Simulation summary

Q: What does PBEsol give for α-Ga₂O₃ (space group R3̄c)?
A: The volume is 9.7 Å³/atom.
In experiments on Ga2O3 (C2/m), the volume is 10.44 Å³/atom (273 K, diffraction).

Q: What does PET-OMAD-S+D3(BJ) (machine-learned potential) give for Ga₂SeS (space group P3̄m1)?
A: The volume is 21.5 Å³/atom.